Computed values

| formula | symmetry | theory | average volume per atom [Å³/atom] | experimental value |
|---|---|---|---|---|
| Fe16Co32Si15 | Im-3m | r²SCAN | 11.0 | - |
| TaW3 | Fm-3m | r²SCAN | 16.3 | - |
| CoNiAl2 | Fm-3m | r²SCAN | 11.7 | - |
| FeTa35N18 | Cm | r²SCAN | 13.2 | - |
| ZnSnP2 | C2 | r²SCAN | 22.6 | - |
| RhSb | Pnma | r²SCAN | 18.6 | volume = 18.26 Å³/atom (diffraction) |
| Gd2Hf3 | Cmcm | r²SCAN | 26.7 | - |
| Ba3O2Te | I4/mmm | r2SCAN+rVV10 | 28.6 | - |
| ZnBe3O4 | P-43m | r²SCAN | 8.0 | - |
| Co7GeSi17 | P2_1/m | r²SCAN | 13.6 | - |
| Al7Ge33 | P-3 | r²SCAN | 22.3 | - |
| CsHf8Nb8Si16Sb9Te7 | Cm | r2SCAN+rVV10 | 22.8 | - |